First-principles data

We ran DFT-PBEsol on a (311)-oriented L12 ScRh₃ surface (film thickness 3.5 Å) and found that its specific surface energy is 2.52 J/m^2.
When cubic Ni₆Ga₂N (Fm3̄m) is calculated with hybrid DFT (HSE06) (remark: doubtful: it includes the strain energy of another functional's geometry), the enthalpy of formation is -0.23 eV/atom.
When cubic TiRhCoSn (F4̄3m) is calculated with HISS (remark: not the ground state), the net spin moment is 0.50 μB/atom.
When Zr5NbB5 (C2/m) is calculated with DFT-PBEsol, the average DOS within approximately ±0.4 eV of the Fermi level is 0.514 states/eV per atom.
We ran optB88-vdW on the (001) surface of Ir2NiO6 (P42/mnm) (13.9 Å film) (remark: doubtful: it includes the strain energy of another functional's geometry) and found that its specific surface energy is 3.01 J/m^2.
We ran DFT-PBEsol on vanadium on the Mo site (11-fold site) in monoclinic Mo₃Al₈ (C2/m) (substituted fraction x = 1/9) and found that its substitution energy is 0.62 eV.
When Cl on the S site (4-fold site) in hexagonal V₃S₄ (P6₃/m) (6.25% Cl-doped) is calculated with DFT-PBEsol, the average DOS within approximately ±0.4 eV of the Fermi level is 0.537 states/eV per atom.
When the (100) surface of V3Mo8 (C2/m) (9.4 Å film) is calculated with BEEF-vdW, the average DOS within approximately ±0.2 eV of the Fermi level is 0.845 states/eV per atom.
We ran MS0 on a neutral vacant Ag site (next to 2 Ag and 10 Au) in orthorhombic Au₁₃Ag₃ (Amm2) (Au-rich limit, 32-atom supercell) (remark: doubtful: it includes the strain energy of another functional's geometry) and found that its formation enthalpy is 0.69 eV.
We ran PET-OMat-S (machine-learned potential) on orthorhombic V₂WFe₄Ga (Pmmm) and found that its average volume per atom is 12.4 A^3/atom.
We ran PET-OMat-S (machine-learned potential) on hexagonal Pd₃Au₃Ag (P6₃/m) (remark: without LO-TO splitting) and found that its highest phonon wavenumber at q = 0 (without LO–TO splitting) is 172 cm⁻¹.
We ran rev-vdW-DF2 on a (110)-oriented tetragonal Sc₄ZrPd₅ surface (P4/mmm) (film thickness 9.1 Å) and found that its average DOS within approximately ±0.2 eV of the Fermi level is 0.763 states/eV per atom.
We ran HISS on the (100) surface of Zr3N2 (Immm) (9.8 Å film) and found that its average DOS within approximately ±0.2 eV of the Fermi level is 0.441 states/eV per atom.
When a neutral vacant Hg site in monoclinic BeCdHgTe₃ (Cm) (supercell of 36 atoms) is calculated with DFT (r2SCAN), the mean outward relaxation of the nearest neighbours around the defect is -0.232 angstrom and the largest host-atom relaxation distance is 0.285 angstrom.
We ran DFT-PBEsol on tetragonal Mg₃Ag₇Ga₂ (I4/mmm) and found that its average DOS within approximately ±0.4 eV of the Fermi level is 0.265 states/eV per atom.
We ran mBEEF on hexagonal Hf₃Zr₃CoAl₂ (P6̄2m) and found that its average DOS within approximately ±0.4 eV of the Fermi level is 0.931 states/eV per atom.
We ran r²SCAN+SOC on a (111)-oriented cubic Mg₃Ga surface (Pm3̄m) (film thickness 10.0 Å) and found that its specific surface energy is 0.61 J/m^2.
We ran DFT-PBEsol on Co on the Rh site (site 2 of 2) in monoclinic RhSi₂ (C2/m) (substituted fraction x = 1/12) and found that its average DOS within approximately ±0.4 eV of the Fermi level is 0.281 states/eV per atom.
We ran DFT (r2SCAN) on tetragonal Nb₅WMn₄ (P4/mmm) and found that its average volume per atom is 14.8 A^3/atom.
When orthorhombic MgScNi (Cmcm) is calculated with DFT-PBEsol (remark: without LO-TO splitting), the highest phonon wavenumber at q = 0 (without LO–TO splitting) is 267 cm⁻¹.
When tetragonal VNi₂Ru₂Si₃ (P4̄m2) is calculated with DFT-PBEsol, the average DOS within approximately ±0.4 eV of the Fermi level is 0.624 states/eV per atom.
When monoclinic In₂Se₃S₂ (Cm) is calculated with SevenNet-l3i5+D3(BJ) (machine-learned potential) (remark: doubtful: the cell and its end members may not have kept one structure), the mixing energy relative to In₂Se₅ and In₂S₅ in the C2/m structure is 26.31 meV per atom.
We ran hybrid DFT (HSE06) on a neutral Zn-on-Mg antisite in orthorhombic Mg₂HgZn₂Te₅ (Imm2) (30-atom cell, μi = μi(pure element)) and found that its formation enthalpy is 0.88 eV.
We ran HISS on L12 Fe₃Pt (Pm3̄m) and found that its average DOS within approximately ±0.4 eV of the Fermi level is 0.634 states/eV per atom, its spin polarization ratio near the Fermi energy is -72.23 % and its largest local spin magnetic moment μ_spin is 3.343 μ_B. As measured, it has an ordered moment of 2.7 μB (for Fe).
When Au on the Cd site in CdSnP₂ chalcopyrite (substituted fraction x = 1/8) is calculated with DFT (r2SCAN), the theoretical largest energy gap near the Fermi level is 0.574 eV and the theoretical energy gap between occupied and unoccupied states is 0.000 eV. When undoped CdSnP2 (chalcopyrite, I-42d) is measured, the band gap is 1.17 eV (298 K, direct).
We ran r²SCAN+D3(BJ)-ATM on tetragonal Sr₂YCu₃O₆ (P4/mmm) (remark: doubtful: it includes the strain energy of another functional's geometry) and found that its enthalpy of formation is -2.15 eV/atom.
When a neutral Fe-on-Pt antisite (next to 6 Fe and 6 Ni) in orthorhombic Fe₄Pt₃Ni₅ (Amm2) (24-atom cell, μi = μi(pure element)) is calculated with SevenNet-0 (machine-learned potential), the formation enthalpy is 0.15 eV.
When a neutral Ga vacancy (next to 1 In and 3 Te) in a sheet of In2GaTeSe2 (36-atom cell) is calculated with hybrid DFT (HSE06) (remark: doubtful), the EA is 5.46 eV.
When PbCd2Se3 (C2/c) is calculated with rev-vdW-DF2, the theoretical energy gap between occupied and unoccupied states is 0.000 eV.
When hexagonal LaCuGa (P6̄2m) is calculated with DFT-PBEsol, the incompressibility is 76 GPa.
We ran rev-vdW-DF2 on Hf2PtS6 (C2/m) and found that its average volume per atom is 20.9 A^3/atom.
When a (101)-oriented tetragonal Ti₄IrCo surface (P4/mmm) (film thickness 11.5 Å) is calculated with PET-OMat-S (machine-learned potential), the specific surface energy is 2.08 J/m^2.